We ran r2SCAN on HfTi2TaO8 (Cmmm, orthorhombic) and found that its maximum spin magnetic moment on a single atom is 0.439 μ_B.

When trinickel aluminide (P-3m1, trigonal) is calculated with PBE, the maximum spin magnetic moment on a single atom is 0.380 μ_B. When Ni3Al (cubic Cu3Au type (L1_2), Pm-3m) is measured, the ordered moment is 0.075 μB (for Ni, magnetisation).

We ran r2SCAN on double perovskite strontium nickel molybdate (I4/m, tetragonal) and found that its maximum spin magnetic moment on a single atom is 1.670 μ_B. In the lab, it shows an ordered moment of 1.88 μB (for Ni, at 20 K, by neutron diffraction, on a powder).

We ran r2SCAN on elpasolite Rb2KFeF6 and found that its maximum spin magnetic moment on a single atom is 4.266 μ_B.

We ran PW91 on CuAlCr4S8 (F-43m, cubic) (biaxial ε∥ = +2%, (111) plane) and found that its maximum spin magnetic moment on a single atom is 2.708 μ_B. As measured, unstrained CuAlCr4S8 (F-43m) has an ordered moment of 2.2 μB (for Cr, 2 K, powder neutron diffraction).

When CoHfF6 (Cmme, orthorhombic) is calculated with r2SCAN, the maximum spin magnetic moment on a single atom is 2.790 μ_B.

We ran r2SCAN on potassium manganese trifluoride (P4/mmm, tetragonal) and found that its maximum spin magnetic moment on a single atom is 4.602 μ_B. Experimentally, KMnF3 (Pnma) has an ordered moment of 4.8 μB (for Mn, give or take 0.2, at 10 K, by neutron diffraction, on a powder).

We ran revPBE on Ba2NiWO6 (Fm-3m) and found that its maximum spin magnetic moment on a single atom is 1.606 μ_B. When it is measured, the ordered moment is 2.3 μB (perovskite, for Ni, neutron diffraction).

We ran PBE+U on Fe2Cr2O7 (C2/m, monoclinic) and found that its maximum spin magnetic moment on a single atom is 4.010 μ_B.

We ran PBE on BeMnFeNi (P1, triclinic) and found that its maximum spin magnetic moment on a single atom is 2.700 μ_B.

When Eu2FeGa8 (P4/mmm, tetragonal) is calculated with PBE+U, the maximum spin magnetic moment on a single atom is 6.660 μ_B.

When lithium hexafluoroferrate(III) (R-3, rhombohedral) is calculated with PBE+U, the maximum spin magnetic moment on a single atom is 4.420 μ_B.